First-principles data

Y3Sc2InN6 (Cm) | HSE06 | calculated largest eigenvalue gap in the neighborhood of the Fermi level: 1.596 eV | calculated ε(lowest unoccupied) − ε(highest occupied): 1.596 eV
zinc metasilicate (ZnSiO3) (#72), point defect Cu_Zn, sublattice concentration 1/8 | mTASK | calculated largest eigenvalue gap in the neighborhood of the Fermi level: 3.667 eV | calculated ε(lowest unoccupied) − ε(highest occupied): 1.910 eV
SnCaS2 (#129), point defect Ge_Sn, sublattice concentration 1/8 | PBEsol (remark: doubtful: the k-points may have missed a band edge, or a crossing of bands) | calculated largest eigenvalue gap in the neighborhood of the Fermi level: 0.257 eV | calculated ε(lowest unoccupied) − ε(highest occupied): 0.257 eV
Cd3MgTe4 (#8), point defect Sb_Te (site 3 of 4), sublattice concentration 1/24 | HSE06 | calculated largest eigenvalue gap in the neighborhood of the Fermi level: 1.635 eV | calculated ε(lowest unoccupied) − ε(highest occupied): 0.000 eV
P, sheet | r2SCAN | calculated largest eigenvalue gap in the neighborhood of the Fermi level: 1.084 eV | calculated ε(lowest unoccupied) − ε(highest occupied): 1.084 eV
titanium disulfide (TiS2), point defect Te_S in a sheet, sublattice concentration 1/24 | HSEsol | calculated largest eigenvalue gap in the neighborhood of the Fermi level: 0.500 eV | calculated ε(lowest unoccupied) − ε(highest occupied): 0.500 eV
Cd3ZnS4 (P-4m2), Hg substituting for Cd (site 2 of 2), 1 in 12 | r2SCAN+D3(BJ)+SOC | calculated largest eigenvalue gap in the neighborhood of the Fermi level: 1.567 eV | calculated ε(lowest unoccupied) − ε(highest occupied): 1.567 eV
HNiOF (#160), neutral point defect V_O, simulation box of 28 atoms | PBEsol (remark: doubtful) | calculated largest eigenvalue gap in the neighborhood of the Fermi level: 0.351 eV
Lu2Sn2O7 (Fd-3m) | HSE06 | calculated largest eigenvalue gap in the neighborhood of the Fermi level: 4.419 eV | calculated ε(lowest unoccupied) − ε(highest occupied): 4.419 eV
bismuth tantalate (BiTaO4) (#2), point defect Ru_Bi (site 2 of 2), sublattice concentration 1/4 | HSE06 | calculated largest eigenvalue gap in the neighborhood of the Fermi level: 2.374 eV | calculated ε(lowest unoccupied) − ε(highest occupied): 2.374 eV | net magnetic moment of the simulation cell (spin only): 3 Bohr magnetons | maximum local spin moment: 1.941 Bohr magnetons; vs lab value: undoped BiTaO4 (P-1): band gap 2.77 eV (powder, UV-visible diffuse reflectance)
Zn2CdMgSe4 (#8) | evGW@r2SCAN | calculated largest eigenvalue gap in the neighborhood of the Fermi level: 2.571 eV | calculated ε(lowest unoccupied) − ε(highest occupied): 2.571 eV
GeNO2 (#6), neutral point defect V_Ge (site 1 of 2), simulation box of 32 atoms | GW (G0W0 from r2SCAN) (remark: doubtful) | calculated largest eigenvalue gap in the neighborhood of the Fermi level: 3.202 eV